Simulation summary

* Bi2Sb4Se4Te5 (space group No. 8), 2D form, 1-layer-thick film: HSE06+D3(BJ) theoretical energy band gap 0.86 eV
* Mn2Co8Al3In3 (space group Pm): HSE06 theoretical energy band gap 0.00 eV
* NbMn4P2 (space group P42/mnm), (001) surface, 5.4 Å film: r²SCAN theoretical energy band gap 0.00 eV
* intermetallic MgAg8Sn2 (space group No. 12): MS-B86bl theoretical energy band gap 0.00 eV
* intermetallic CaAg3In (space group No. 107), (100)-oriented surface, film thickness 8.2 Å: HSE06 theoretical energy band gap 0.00 eV
* intermetallic Ru2RhCo3 (space group No. 156), (11-20)-oriented surface, film thickness 3.9 Å: GGA-PBEsol theoretical energy band gap 0.00 eV
* yttrium indium selenide Y7In2Se3 (space group No. 12): GGA-PBEsol theoretical energy band gap 0.00 eV
* cobalt silicide Co3Si (space group No. 63), (001)-oriented surface, film thickness 10.9 Å: BLYP theoretical energy band gap 0.00 eV; vs experiment: bulk Co3Si (phase not stated): band gap = 0 eV (metallic, no gap)
* Ga2SSeTe (space group No. 8), (010)-oriented surface, film thickness 3.9 Å: HISS theoretical energy band gap 3.23 eV
* zirconium tin sulfide ZrSnS4 (space group No. 12), 2D form, 2L: TASK theoretical energy band gap 2.05 eV
* NiTeO4 (space group No. 74), (110)-oriented surface, film thickness 6.4 Å: HSE06 (remark: not the ground state) theoretical energy band gap 1.58 eV
* intermetallic VNi2Zn (space group No. 123), (110)-oriented surface, film thickness 9.0 Å: HISS theoretical energy band gap 0.00 eV
* YB2C2 (space group No. 140), (101)-oriented surface, film thickness 8.5 Å: TASK theoretical energy band gap 0.00 eV; vs experiment: bulk YB2C2 (P4/mbm): band gap = 0 eV (a metal, no gap)
* intermetallic FeZn2 (space group No. 141), (001)-oriented surface, film thickness 21.8 Å: HSEsol theoretical energy band gap 0.00 eV
* CaNiCN (space group P4/nmm), (100) surface, 10.3 Å film: HSE06 theoretical energy band gap 0.00 eV
* K2SBr3Cl3 (space group No. 42): HSE06 theoretical energy band gap 2.40 eV
* scandium selenide Sc2Se3 (space group No. 166), 2D form, 3L: HSE06+D3 theoretical energy band gap 2.23 eV; vs experiment: bulk Sc2Se3 (Fddd): band gap = 2.13 eV
* intermetallic RhCu2Al3 (space group No. 164), (11-20)-oriented surface, film thickness 6.3 Å: HISS theoretical energy band gap 0.00 eV
* Co2AlGe2 (space group P-3m1), (0001) surface, 9.4 Å film: GGA-PBEsol theoretical energy band gap 0.00 eV
* intermetallic CoPt3Ni3, (010) slab, ~7 Å thick, indexed on the ordered crystal's axes, outermost Pt replaced by Ru: GGA-PBEsol theoretical energy band gap 0.00 eV
* YSI (space group No. 59): r2SCAN+D3(BJ) theoretical energy band gap 3.02 eV
* intermetallic WMo, (111) slab, t ≈ 7 Å, outermost W atoms replaced with Nb: HISS theoretical energy band gap 0.00 eV
* cadmium bromide CdBr2 (space group No. 186), 2D form, 2L: GW (G0W0@r2SCAN) theoretical energy band gap 5.46 eV; vs experiment: bulk CdBr2 (R-3m): band gap = 4.5 eV
* TaNb2O6 (space group P42/mnm), (001) surface, 17.5 Å film: GGA-PBEsol theoretical energy band gap 0.00 eV
* intermetallic Ti5WRu6 (space group No. 71), (001)-oriented surface, film thickness 19.4 Å: GGA-PBEsol theoretical energy band gap 0.00 eV
* intermetallic Ag5Al (space group No. 65), (010)-oriented surface, film thickness 6.0 Å: LDA theoretical energy band gap 0.00 eV
* Sn4SbAs2 (space group No. 121): HSE06 theoretical energy band gap 0.00 eV
* niobium vanadium telluride Nb3VTe8 (space group No. 166), 2D form, 3L: r2SCAN+D3(BJ) (remark: not the ground state) theoretical energy band gap 0.00 eV
* calcium molybdenum oxide Ca2MoO5 (space group No. 5): MGGAC theoretical energy band gap 3.58 eV
* ZrSn4S2Se8 (space group No. 8): HSE06+D3(BJ) theoretical energy band gap 0.83 eV
* intermetallic RuCo6 (space group No. 148): GAM theoretical energy band gap 0.00 eV
* cesium potassium carbide CsKC2 (space group No. 62), (010)-oriented surface, film thickness 11.7 Å: rev-vdW-DF2 theoretical energy band gap 2.17 eV